Calculations on MgNb₂O₆ (P4̄2₁m) with LDA (remark: doubtful: it includes the strain energy of another functional's geometry) yield a heat of formation of -3.18 eV/atom. In experiments on MgNb2O6 (Pbcn), the formation enthalpy is -2576 kJ/mol (powder, DSC heat of reaction of MgO with Nb2O5).

With PET-OMAD-S (machine-learned potential), we obtain for K2CuGaH6 (Fm-3m) (at 3 GPa) a cell volume per atom of 10.0 A^3/atom.

Calculations on In₃AlO₆ (R3) with SevenNet-0 (machine-learned potential) yield a Hill shear modulus of 64.18 GPa, a Young's modulus E in the Hill approximation of 169.8 GPa, an elastic stiffness coefficient c11 of 278.1 GPa, an elastic stiffness coefficient c12 of 141.5 GPa, an elastic stiffness coefficient c13 of 103.7 GPa and an elastic stiffness coefficient c33 of 212.4 GPa.

Calculations on Li₂PbGeS₄ (I4̄) with PBEsol yield a cell length a of 5.758 Å, a unit-cell edge length c of 11.46 Å, a volumetric mass density of 3.689 g/cm³, a mean nearest-neighbour (NN) spacing of 2.371 Å, a min. Li–1NN distance of 2.432 Å and a longest Li bond length in the first coordination shell of 2.555 Å. When Li2PbGeS4 (tetragonal, I-42m) is measured, the density is 4.244 g/cm³ (173 K, calculated from X-ray cell).

With SevenNet-l3i5 (machine-learned potential), we obtain for Ga₄Al₂P₃As₃ (P3m1) (lattice fixed to that of In₄Al₂P₃As₃) a Hill shear modulus of 33.14 GPa, a Young's modulus E in the Hill approximation of 73.29 GPa, an elastic stiffness coefficient c11 of 79.03 GPa, an elastic stiffness coefficient c12 of 10.39 GPa, an elastic stiffness coefficient c13 of 6.51 GPa and an elastic stiffness coefficient c33 of 74.36 GPa.

With PBE+U, we obtain for LiCu3V2F12 (Cmmm) a cell volume per atom of 12.5 A^3/atom.

Calculations on Ga5AlP6 (P3m1) with PBEsol yield an electron effective mass of 0.31 mₑ.

With PBE, we obtain for FeCoPd (Pmm2) (lattice fixed to that of FeCoNi) an electronic DOS in a window of about ±0.2 eV centered on the Fermi energy of 0.792 states/eV per atom, a spin polarisation near the Fermi level of -43.33 % and a largest atomic spin magnetic moment of 2.660 μB.

With PBEsol, we obtain for SnSi₂ (Fm3̄m) an electronic DOS in a window of about ±0.2 eV centered on the Fermi energy of 0.587 states/eV per atom, a Fermi-surface average of v_F of 10.62 10⁵ m/s and an E − E(P3̄m1) of 503.0 meV per atom.

With PBE, we obtain for PdCo₃ (Pm3̄m) an electronic DOS in a window of about ±0.2 eV centered on the Fermi energy of 1.143 states/eV per atom, a Fermi-surface average of v_F of 2.892 10⁵ m/s, a spin polarisation near the Fermi level of -76.42 %, a Hill shear modulus of 94.71 GPa, a Young's modulus E in the Hill approximation of 243.5 GPa and an elastic stiffness coefficient c11 of 266.6 GPa.

With PBEsol, we obtain for rock salt InN (Fm3̄m) (remark: doubtful: the gap is so narrow that the bands may be crossed or inverted) a calculated energy band gap of 0.04 eV. Experiment gives InN (wurtzite, P63mc) a band gap of 0.67 eV (300 K).

With RPBE, we obtain for Ba2PbWO6 (I4/m) an electron effective mass of 0.67 mₑ.

Calculations on AuBiSe₂ (R3̄m) with r²SCAN yield a volumetric mass density of 9.648 g/cm³, a mean nearest-neighbour (NN) spacing of 2.862 Å, a cell length a of 4.171 Å, a unit-cell edge length c of 19.32 Å and an average distance from the Au site to its 6 nearest neighbors of 2.824 Å.

Calculations on Li₂O (Pn3̄m) with LDA yield a calculated minimum vertical band gap of 3.108 eV.

With PBEsol, we obtain for Pb6S5Se (C2/m) (+1.5% biaxial strain in the (001) plane) a cell volume per atom of 26.6 A^3/atom.

With PBEsol, we obtain for Cs2TlNiF6 (Fm-3m) (at 15 GPa) an electronic DOS in a window of about ±0.2 eV centered on the Fermi energy of 0.125 states/eV per atom, a spin polarisation near the Fermi level of 88.12 % and a largest atomic spin magnetic moment of 1.107 μB.

Calculations on Ba₂CeWS₆ (P4/mmm) with PBEsol (remark: doubtful) yield an electronic DOS in a window of about ±0.2 eV centered on the Fermi energy of 0.478 states/eV per atom.

Calculations on Ag₃Cu₃Sn₂ (Amm2) (+1% uniaxial deformation along [010]) with SevenNet-0 (machine-learned potential) yield a ΔE vs. the undeformed cell of 0.185 meV per atom and a stress along the uniaxial loading direction (positive for tension) of 0.344 GPa.

With HSE06@PBE, we obtain for SnSi₂O₆ (C222) (-2.4% uniaxial deformation along [010]) a calculated minimum vertical band gap of 5.166 eV.

Calculations on GeSiO₄ (P2₁) ((100) in-plane biaxial strain of -2.4%) with HSE06 yield a calculated minimum vertical band gap of 5.766 eV.

With PBE, we obtain for Si5C4Ge (I-4) (+1% biaxial strain in the (001) plane) a calculated energy band gap of 0.82 eV.

Calculations on hexagonal Na3Sb (P63/mmc) (+0.75% biaxial strain in the (0001) plane) with r²SCAN (remark: without LO-TO splitting) yield a highest optical phonon frequency at Γ of 203 cm⁻¹.

With PBEsol, we obtain for OsNi₂Si (Fm3̄m) a volumetric mass density of 11.94 g/cm³, a mean nearest-neighbour (NN) spacing of 2.475 Å, a cell length a of 5.716 Å and an average distance from the Os site to its 8 nearest neighbors of 2.475 Å.

Calculations on ZnO ([11̄00] axis strained by +2%, remaining dimensions unchanged) with PW91 (remark: without LO-TO splitting) yield a highest optical phonon frequency at Γ of 512 cm⁻¹. As measured, unstrained ZnO (P63mc) has a highest zone-centre phonon of 551.7 cm⁻¹ (single crystal, 10 K, inelastic neutron scattering).

With r²SCAN, we obtain for cubic BaTiO₃ ((001) in-plane biaxial strain of +3%) a calculated minimum vertical band gap of 2.227 eV. When unstrained BaTiO3 (Pm-3m) is measured, the band gap is 3.41 eV (thermal gap from high-temperature equilibrium conductivity (above 600 C), conductivity minimum vs PO2).

With LDA, we obtain for SiGe (Pmm2) (+3% (001) biaxial strain, out-of-plane dimension fixed) a lowest zone-centre optic mode frequency (negative when imaginary) of 74.51 cm⁻¹.

With r²SCAN, we obtain for ScInN₂ (P4/mmm) ([001] axis strained by +3%, remaining dimensions unchanged) a lowest zone-centre optic mode frequency (negative when imaginary) of 131.3 cm⁻¹.

With r²SCAN, we obtain for InGa₂Sb₃ (Imm2) a calculated energy band gap of 0.15 eV.

Calculations on AlGa3Sb4 (P-43m) (-1.2% uniaxial strain along [111]) with PBEsol (remark: doubtful: the gap is so narrow that the bands may be crossed or inverted) yield a calculated minimum vertical band gap of 0.076 eV.

With PBE0@PBE, we obtain for cubic elpasolite Cs₂LiLaBr₆ (remark: doubtful: the result may have an error that comes from the set-up or the analysis) a calculated energy band gap of 8.11 eV.

Calculations on fluorite-type CoSi2 (Fm-3m) with PBEsol (remark: without LO-TO splitting) yield a highest optical phonon frequency at Γ of 345 cm⁻¹.

Calculations on ZrSF2 (P4/mmm) with AM05 yield a Hill shear modulus of 40.06 GPa, a Young's modulus E in the Hill approximation of 104.4 GPa, an elastic stiffness coefficient c11 of 216.1 GPa, an elastic stiffness coefficient c12 of 8.53 GPa and an elastic stiffness coefficient c13 of 12.15 GPa.